clausthalite (PbSe) by PBE -> calculated E$_g$ 0.43 eV; vs expt.: band gap = 0.27 eV (halite)
Al$_2$InBN$_4$ [P-42m, #111], -2% uniaxial strain along [001] by PBEsol -> calculated E$_g$ 1.92 eV
MoWNSi [Pmm2, #25], on the lattice of WMoCSi by r2SCAN+SOC -> electronic density of states near the Fermi level (within about 0.2 eV) 0.413 states/eV per atom, Fermi-surface average of v$_F$ 4.050 10⁵ m/s
GaAlN2 [P4/mmm], -1.5% uniaxial strain along [110] by PBEsol -> a-axis length 2.913 Å, lattice parameter c 4.164 Å, density 5.861 g/cc, mean distance to the closest neighbouring atom 2.040 Å, shortest bond length from Ga to its first coordination sphere 2.040 Å, longest Ga–neighbour distance in the first coordination sphere 2.082 Å
ZnMgBeTe$_3$ [P3m1, #156] by PET-OMAD-S (machine-learned potential) -> formation enthalpy -0.47 eV/atom
9R Li [R-3m] by r2SCAN+D4 -> atomic volume 20.9 Å^3/atom; vs expt.: volume = 21.06 Å³/atom (20 K, diffraction)
CsCl-type CsBr [Pm-3m, #221], at 4 GPa by PBEsol -> single-crystal elastic constant C44 22.15 GPa, Poisson's ratio ν$_H$ in the Hill approximation 0.284, v$_L$ (polycrystal) 3.280 km/s, transverse sound velocity v$_t$ of the polycrystalline aggregate 1.801 km/s, elastic Debye temperature θ$_D$ 187.3 K; vs expt.: CsBr (CsCl structure, Pm-3m) at ambient pressure: transverse speed of sound = 1.393 km/s (polycrystal, derived from elastic constants and density, VRH average); CsBr (CsCl type, Pm-3m) at ambient pressure: longitudinal speed of sound = 2.491 km/s (single crystal, 286 K, Hill average of single-crystal constants, ultrasonic pulse); CsBr (Pm-3m) at ambient pressure: C44 = 7.47 GPa (single crystal, 300 K), Poisson's ratio = 0.27 (isotropic value compiled from measured elastic data), Debye temperature = 136 K (from elastic constants)
TaWN$_2$ [P3m1, #156], on the lattice of WMoN2 by PBEsol -> electronic density of states near the Fermi level (within about 0.2 eV) 0.758 states/eV per atom, Fermi-surface average of v$_F$ 2.702 10⁵ m/s, ħω_p (directional average) 4.123 eV, bare in-plane plasma frequency ω$_p$,ab 4.357 eV, unscreened plasma frequency along c 3.609 eV, product of resistivity and electron mean free path, averaged over directions 9.590 10⁻¹⁶ Ω m²
SnCdSSe [R3m, #160], on the lattice of PbSnSSe by PBEsol (remark: doubtful) -> CBM effective mass 0.19 m₀
Na3As [P63/mmc] by PBEsol (remark: doubtful: the gap is so narrow that the bands may be crossed or inverted) -> calculated minimum direct energy gap 0.126 eV
In2AlP2Sb [I-4m2] by PET-OMAD-S (machine-learned potential) -> formation enthalpy -0.22 eV/atom
L12 Cu$_3$Au, at 12 GPa by SCAN -> atomic volume 12.0 Å^3/atom; vs expt.: Cu3Au (Pm-3m) at ambient pressure: volume = 13.08 Å³/atom (diffraction)
ordered Mg$_{0.5}$Zn$_{0.5}$O [R-3m, #166], +1.5% biaxial strain in the (0001) plane by PET-MAD-S 1.6 (machine-learned potential) -> total energy per atom referenced to zero strain 4.754 meV/atom, mean in-plane stress σ$_∥$ (positive = tensile) 5.258 GPa
tetragonal ZrO$_2$ by PBEsol -> a-axis length 3.585 Å, lattice parameter c 5.178 Å, density 6.149 g/cc, mean distance to the closest neighbouring atom 2.074 Å, shortest bond length from O to its first coordination sphere 2.074 Å, longest O–neighbour distance in the first coordination sphere 2.074 Å; vs expt.: a = 3.599, c = 5.159 Å (powder X-ray diffraction), density = 6.1 g/cm³ (tetragonal)
Ir, -1.5% biaxial strain in the (001) plane by r2SCAN -> electronic density of states near the Fermi level (within about 0.2 eV) 0.856 states/eV per atom, Fermi-surface average of v$_F$ 8.352 10⁵ m/s, ħω_p (directional average) 11.04 eV, bare in-plane plasma frequency ω$_p$,ab 10.96 eV, unscreened plasma frequency along c 11.20 eV, product of resistivity and electron mean free path, averaged over directions 3.654 10⁻¹⁶ Ω m²; vs expt.: Ir (Fm-3m): product of resistivity and mean free path = 3.8 10⁻¹⁶ Ω m² (film, 295 K, by Fuchs' model, Fuchs-Sondheimer fit of resistivity against thickness)
Hf2TiC2N [P3m1] by PET-OMAD-S (machine-learned potential) -> single-crystal elastic constant C44 189.3 GPa, Poisson's ratio ν$_H$ in the Hill approximation 0.209, v$_L$ (polycrystal) 6.565 km/s, transverse sound velocity v$_t$ of the polycrystalline aggregate 3.982 km/s, elastic Debye temperature θ$_D$ 584.8 K
rocksalt SnSe by LDA -> v$_L$ (polycrystal) 4.067 km/s, transverse sound velocity v$_t$ of the polycrystalline aggregate 2.318 km/s, elastic Debye temperature θ$_D$ 260.4 K; vs expt.: SnSe (Pnma): longitudinal speed of sound = 2730 m/s, or 2.73 km/s (ultrasonic pulse echo), transverse speed of sound = 1250 m/s (ultrasonic pulse echo); SnSe (phase not stated): Debye temperature = 210 K (80 K)
GaLiSe$_2$ [I-42d, #122] by PBE0 -> calculated E$_g$ 3.90 eV; vs expt.: band gap = 3.4 eV (powder, optical band gap)
AlBAs$_2$ [R3m, #160], -0.8% biaxial strain in the (0001) plane by PBEsol -> a-axis length 3.649 Å, lattice parameter c 18.66 Å, density 4.343 g/cc, mean distance to the closest neighbouring atom 2.174 Å, shortest bond length from As to its first coordination sphere 2.072 Å, longest As–neighbour distance in the first coordination sphere 2.464 Å
SiS$_2$ [P3$_2$21, #154] by PBEsol -> CBM effective mass 0.52 m₀
TaKO$_3$ [Pm-3m, #221], +2.4% biaxial strain in the (001) plane by r2SCAN -> total energy per atom referenced to zero strain 21.10 meV/atom, mean in-plane stress σ$_∥$ (positive = tensile) 10.77 GPa
ordered CdS$_{0.5}$Te$_{0.5}$ [P-4m2, #115], +1.5% biaxial strain in the (001) plane by PBE -> total energy per atom referenced to zero strain 2.014 meV/atom, mean in-plane stress σ$_∥$ (positive = tensile) 0.626 GPa
GaAs, +1.2% uniaxial strain along [110] by r2SCAN -> total energy per atom referenced to zero strain 1.193 meV/atom, uniaxial stress (+ tensile, − compressive) 1.383 GPa
ZnNaSb [P4/nmm, #129] by LDA (VWN) -> electronic density of states near the Fermi level (within about 0.2 eV) 0.117 states/eV per atom